Calculations on In4AlP4Sb [No. 44] (biaxial ε∥ = +3%, (001) plane) with DFT (r2SCAN) yield an a-axis length of 4.328 Å, a b-axis length of 4.329 Å, a cell parameter along the c axis of 28.69 Å, a theoretical density of 4.523 g cm⁻³, a nearest-neighbor distance averaged over all atoms of 2.568 Å and a minimum distance from Al to its nearest neighbors of 2.454 Å.

Calculations on intermetallic Ir2Co3Rh [No. 25] with DFT-LDA yield a mean density of states in a window of roughly ±0.2 eV centred on EF of 1.413 states/eV per atom, a spin polarisation in the vicinity of the Fermi level of -15.58 % and a maximum site-projected spin moment of 1.586 μB.

With PBEsol+SOC, we obtain for U4Te3O4 [I4/mmm] (remark: doubtful) a mean density of states in a window of roughly ±0.4 eV centred on EF of 1.753 states/eV per atom.

Calculations on Sr2Sb2O2Se3 [No. 12] with DFT (PBEsol) yield a V/N of 23.2 Å3/atom. Measurements on Sr2Sb2O2Se3 (P21/c) find a volume of 24.05 Å³/atom (295 K, diffraction).

With SevenNet-0 (machine-learned potential), we obtain for CaLuSeS [P4mm] a polycrystalline shear modulus in the Voigt-Reuss-Hill approximation of 32.75 GPa, an isotropic Young's modulus in the Voigt–Reuss–Hill (VRH) scheme of 84.82 GPa, a C11 of 105.6 GPa, a C12 of 65.07 GPa, a C13 of 33.92 GPa and a C33 of 144.0 GPa.

With PET-OMat-S (machine-learned potential), we obtain for NiZnC4N4 [No. 132] (under 3 GPa) a V/N of 15.9 Å3/atom.

With DFT (r2SCAN), we obtain for yttrium copper germanide (Y3Cu4Ge4) [No. 71] (+3% [001] uniaxial strain, lateral dimensions fixed) an E_strained − E_unstrained of 9.774 meV atom⁻¹ and a σ (uniaxial, tension positive) of 5.689 GPa.

With PET-OMat-S (machine-learned potential), we obtain for intermetallic FeCo8 [No. 139] (uniaxial strain ε = +1.6% along [100]) an E_strained − E_unstrained of 1.851 meV atom⁻¹ and a σ (uniaxial, tension positive) of 3.267 GPa.